First-principles data

According to MS-B86bl, MnNi₂As (space group P4/mmm) (-2.4% biaxial strain in the (001) plane, other dimensions held) has a density of states within about 0.4 eV of the Fermi energy of 0.490 states/eV per atom and a largest atomic spin magnetic moment of 3.074 Bohr magnetons. At the DFT-LDA level, K₂BiRuO₆ (space group Fm-3m) (on the lattice of K2NbRuO6) shows a density of states within about 0.2 eV of the Fermi energy of 0.403 states/eV per atom, a spin polarization near the Fermi level of 31.77 % and a largest atomic spin magnetic moment of 1.508 Bohr magnetons. At the rVV10 level, VBr₃ (vanadium(III) bromide) (space group C2/m) (spins alternating (001) planes) shows a largest atomic spin magnetic moment of 1.897 Bohr magnetons and an energy relative to the ferromagnetically initialized configuration of 7.99 meV per V atom. According to PET-OMat-S (machine-learned potential), Pt2B (space group P4/mmm) has a cell volume per atom of 13.2 Å3/atom. According to DFT (PBEsol), YMnOTe₂ (space group C2/m) has a magnetization M of 0.79 μB per atom. According to r2SCAN meta-GGA, Pb₂SnTiO₆ (space group R3m) has an electron effective mass m* of 1.01 m₀. At the PET-MAD-S 1.6+D3(BJ) (machine-learned potential) level, C₁₁H₆ClO₃P (space group P-1) (at 4.5 GPa) shows a cell volume per atom of 9.1 Å3/atom. As measured, C11H6ClO3P (P-1) at ambient pressure has a volume of 11.48 Å³/atom (143 K, diffraction). According to CAM-B3LYP, CO₂ (carbon dioxide) (space group P4₂/mnm) (at 1 GPa) has a calculated band gap of 11.46 eV. According to r2SCAN meta-GGA, TiTaO₄ (space group P2/c) has a magnetization M of 0.17 μB per atom. According to r2SCAN meta-GGA, PbPtO₃ (space group Cmcm) (on the lattice of BaPtO3) has an incompressibility of 80 GPa. According to HSE06 hybrid DFT, Rb₂Si₃Te₅ (space group C2/m) has a calculated band gap of 0.25 eV. According to r2SCAN meta-GGA, MnNb₂O₆ (manganese niobate) (space group P4₂/mnm) (remark: doubtful) has a reciprocal of the direction-averaged inverse hole effective mass of 1.482 m₀. At the MS-B86bl level, CaF₂ (calcium fluoride) (space group P4₂/mnm) shows a reciprocal of the direction-averaged inverse hole effective mass of 4.772 m₀. According to rVV10, ordered ZrS₁.₅Se₀.₅ (space group Fmm2) (at 16 GPa) has a density of states within about 0.2 eV of the Fermi energy of 0.437 states/eV per atom. According to r2SCAN+D3(BJ), MoAl₈ (space group I4/mmm) has a density of states within about 0.2 eV of the Fermi energy of 0.465 states/eV per atom. At the PET-OMat-S (machine-learned potential) level, chalcopyrite cadmium germanium arsenide (-0.75% biaxial strain in the (110) plane) shows a strain energy of 0.879 meV atom⁻¹ and an avg. in-plane stress (+ = tension) of -0.727 GPa. At the HSE06+D3 level, ordered Sb₂S₁.₅SeTe₀.₅ (space group P3m1) shows a unit-cell parameter a of 3.974 Å, a c lattice constant of 19.66 Å, a theoretical density of 5.365 g/cm³, an average nearest-neighbour interatomic distance of 2.783 Å, a min. S–1NN distance of 2.658 Å and a distance from S to its farthest first-shell neighbor of 2.882 Å. At the r2SCAN meta-GGA level, Cs₂NaZnF₆ (space group Fm-3m) shows a formation energy per atom of -2.62 eV/atom. At the EAM (force field) level, Co₂NiPt₃ (space group P3m1) shows a minimum optical phonon frequency ω_min at the Γ point (imaginary modes negative) of 42.56 cm⁻¹. According to r2SCAN meta-GGA, HfCuPb (space group Pnma) (-1% biaxial strain in the (100) plane) has a unit-cell parameter a of 6.933 Å, a b lattice parameter of 3.960 Å, a c lattice constant of 8.368 Å, a theoretical density of 12.99 g/cm³, an average nearest-neighbour interatomic distance of 2.674 Å and a min. Hf–1NN distance of 2.807 Å. According to HSE06 hybrid DFT, Ga₂SeTe₂ (space group Imm2) has a cell volume per atom of 30.3 Å3/atom. According to r2SCAN meta-GGA, La2CoIr3B4C2 (space group P-4m2) has a calculated band gap of 0.00 eV. At the DFT (PBEsol) level, InSnSb (space group Cm) shows a density of states within about 0.4 eV of the Fermi energy of 0.452 states/eV per atom. According to DFT-LDA, orthorhombic lead(II) oxide (+1.6% uniaxial strain along [001], other dimensions held) has a reciprocal of the direction-averaged inverse hole effective mass of 4.707 m₀.